4H-SiC in P63mc, hexagonal, initial structure: P63mc / optB86b-vdW (remark: doubtful: it includes the strain energy of another functional's geometry) / energy per atom referenced to the R3m structure: -780.1 meV atom⁻¹
ordered Cd0.75Zn0.25S in P3m1, trigonal, under biaxial strain of +2.4% in the (0001) plane, other dimensions fixed / Stillinger-Weber (force field) / energy relative to the unstrained structure: 13.98 meV atom⁻¹ / mean in-plane normal stress in the tension-positive convention: 3.819 GPa
GeHfO4 in P63mc / GW (G0W0 from PBE) / calculated band gap Eg: 6.9 eV
NiMoP2 in P63/mmc, hexagonal, under uniaxial strain of -1.2% in the [0001] direction / GGA-PBE / cell volume per atom: 14 A^3/atom
thortveitite-type Mn2P2O7 in C2/m, monoclinic, under biaxial strain of +1% in the (100) plane, other dimensions fixed / HSE06 / magnetization M: 0.9 μ_B/atom
TlBi in Pm-3m, cubic / r²SCAN / cell volume per atom: 31 A^3/atom
MnO2 in P42nm, tetragonal, under biaxial strain of +2% in the (001) plane / PET-OMat-S+D3(BJ) (machine-learned potential) / energy relative to the unstrained structure: 8.159 meV atom⁻¹ / mean in-plane normal stress in the tension-positive convention: 6.551 GPa
ordered RuGe0.25Sn0.75 in R3, rhombohedral / r²SCAN (remark: doubtful: it includes the strain energy of another functional's geometry) / formation energy per atom: -0.1 eV per atom
Y3Sc2AlN6 in Cm, monoclinic / MACE-MPA-0 (machine-learned potential) / formation energy per atom: -1.6 eV per atom
ordered In0.5Ga0.5Se, free-standing 2D crystal, at the lattice parameters of InGaS2 / GGA-PBEsol (remark: doubtful) / valence band maximum below the vacuum level: 5.6 eV
W in Im-3m / GGA-PBE / stiffness matrix element C44: 145.3 GPa / Poisson's ratio (Voigt–Reuss–Hill average): 0.293 / polycrystalline longitudinal elastic wave velocity vl: 5.235 km s⁻¹ / polycrystalline shear wave velocity: 2.835 km s⁻¹ / θD from the mean sound velocity: 372.0 K [experiment: C44 = 151 GPa (bcc, single crystal, 298 K), Poisson's ratio = 0.28 (bulk), longitudinal speed of sound = 5.22 km/s (ultrasonic), transverse speed of sound = 2.887 km/s (293 K), Debye temperature = 310 K (bcc, 298 K)]
Sn2Pb3Si3 in Pm / LDA / electronic DOS in a window of about ±0.2 eV centered on the Fermi energy: 0.339 states/eV per atom
GeSc2Se2Te2 in R3m, rhombohedral / PET-MAD-S 1.6 (machine-learned potential) / stiffness matrix element C44: 3.54 GPa
ordered Sn1.5Ge1.5N4 in R3, rhombohedral / vdW-DF-cx (remark: doubtful) / harmonic average of the effective mass of holes over crystal directions: 1.698 m0
monoclinic InGaO3 in C2/m, -3% biaxial strain in the (001) plane / GGA-PBEsol / cell volume per atom: 12 A^3/atom [experiment: unstrained InGaO3 (P63/mmc): volume = 11.42 Å³/atom (diffraction)]
Al5GaSb6 in P31m, trigonal / PBE+D3 / calculated band gap Eg: 0.8 eV